When AlHf$_{2}$O (No. 194) is calculated with r²SCAN+rVV10, the cell volume per atom is 15.2 Å³/atom. When As$_{2}$BaCaHg$_{2}$ (No. 164) is calculated with DFT (PBEsol), the cell volume per atom is 26.2 Å³/atom. We ran optPBE-vdW on MoTa$_{7}$ (No. 123) (+2% biaxial strain in the (001) plane) and found that its cell volume per atom is 18.3 Å³/atom. When F$_{6}$NO$_{2}$P (No. 12) (at 1 GPa) is calculated with r²SCAN+D3(BJ), the cell volume per atom is 10.9 Å³/atom. When Cr$_{8}$Ru (No. 139) (+3% biaxial strain in the (001) plane) is calculated with DFT (r2SCAN), the cell volume per atom is 12.0 Å³/atom. When Hg$_{2}$SiTe$_{4}$ (No. 39) is calculated with PET-MAD-S 1.6 (machine-learned potential), the cell volume per atom is 33.1 Å³/atom. We ran DFT (PBEsol) on Pb$_{4}$S$_{2}$SnTe$_{3}$ (No. 107) and found that its cell volume per atom is 30.0 Å³/atom. We ran AM05 on Ag$_{3}$In$_{2}$ (No. 164) and found that its cell volume per atom is 20.4 Å³/atom. When Ca$_{2}$O$_{6}$TiZr (No. 123) is calculated with TM, the cell volume per atom is 12.9 Å³/atom. We ran GAM on Ti3Te4 (C2/m) (at 3 GPa) and found that its cell volume per atom is 23.2 Å³/atom. We ran DFT (PBEsol) on WO2Br2 (P4/mmm) and found that its cell volume per atom is 25.0 Å³/atom. When AgBaPSe$_{4}$ (No. 82) is calculated with DFT (PBEsol) (remark: doubtful: it relaxed to a cell whose proportions differ from the given one's by over 8%), the cell volume per atom is 31.2 Å³/atom. We ran DFT (r2SCAN) on BaSrBi2O6 (Cm) and found that its cell volume per atom is 16.2 Å³/atom. When Ag$_{2}$BaCa$_{2}$Ga$_{2}$ (No. 166) is calculated with DFT (PBEsol), the cell volume per atom is 27.4 Å³/atom. When Mg3ZnTi2Si2O12 (P1) is calculated with SevenNet-l3i5+D3(BJ) (machine-learned potential), the cell volume per atom is 11.0 Å³/atom. We ran hybrid DFT (HSE06) on CdMg3Zn4Se8 (P3m1) and found that its cell volume per atom is 25.0 Å³/atom. We ran N12 on I$_{3}$InK (No. 148) and found that its cell volume per atom is 45.1 Å³/atom. We ran MACE-MPA-0 (machine-learned potential) on TaPt6Ni2 (C2/m) and found that its cell volume per atom is 14.8 Å³/atom. When Ag$_{5}$Au$_{2}$ (No. 139) (+2% biaxial strain in the (100) plane) is calculated with SevenNet-l3i5 (machine-learned potential), the cell volume per atom is 18.3 Å³/atom. When Cu$_{2}$LuMg (No. 123) is calculated with WC, the cell volume per atom is 17.1 Å³/atom. When Bi$_{2}$S$_{3}$ (No. 11) is calculated with r²SCAN+D4, the cell volume per atom is 28.2 Å³/atom. When Bi2S3 (Pnma) is measured, the volume is 24.91 Å³/atom (diffraction). We ran DFT (PBEsol) on epsilon-Bi$_{2}$O$_{3}$ and found that its cell volume per atom is 17.5 Å³/atom. When it is measured, the volume is 17.62 Å³/atom (293 K, diffraction). We ran MS-PBEl on Ti4FeRh (P4/mmm) (-0.5% uniaxial strain along [110]) and found that its cell volume per atom is 14.7 Å³/atom. When the U-Ni-Zn compound UNi4Zn (F-43m) is calculated with DFT (r2SCAN), the cell volume per atom is 13.0 Å³/atom. We ran hybrid DFT (HSE06) on SiTe$_{2}$ (No. 140) and found that its cell volume per atom is 25.9 Å³/atom. When Nb$_{5}$Sn$_{2}$V (No. 115) (+0.8% biaxial strain in the (100) plane) is calculated with DFT (PBEsol), the cell volume per atom is 17.8 Å³/atom. When Bi$_{2}$Cs$_{2}$Ni (No. 63) is calculated with hybrid DFT (HSE06), the cell volume per atom is 40.3 Å³/atom. When Ag$_{2}$MgSe$_{4}$Sn (No. 82) is calculated with DFT (PBEsol), the cell volume per atom is 26.7 Å³/atom. We ran BEEF-vdW on Co$_{3}$Ge$_{3}$MoSi (No. 1) and found that its cell volume per atom is 13.2 Å³/atom. When SSn$_{3}$ (No. 25) (+3% biaxial strain in the (001) plane) is calculated with vdW-DF-cx, the cell volume per atom is 27.8 Å³/atom. When Cu$_{3}$W$_{13}$ (No. 38) is calculated with DFT (PBEsol), the cell volume per atom is 15.1 Å³/atom. We ran MS1 on La$_{3}$MgRu (No. 221) (+1% biaxial strain in the (001) plane) and found that its cell volume per atom is 34.0 Å³/atom.